Calculated properties

PBE predicts that B20 RuGe has an average volume per atom of 14.6 Å^3/atom.
PBEsol gives NaSi2N3 in Cmc21 an average volume per atom of 10.6 Å^3/atom. In experiments on it, the volume is 10.59 Å³/atom (293 K, diffraction).
Buckingham (force field) predicts that TiO2-II in Pbcn has an average volume per atom of 10.0 Å^3/atom. Measurements on TiO2 (P42/mnm) find a volume of 10.38 Å³/atom (diffraction).
MACE-MPA-0+D3(BJ) (machine-learned potential) gives Sb₂Te₃ in #166 an average volume per atom of 31.5 Å^3/atom. Measurements on it find a volume of 31.24 Å³/atom (diffraction).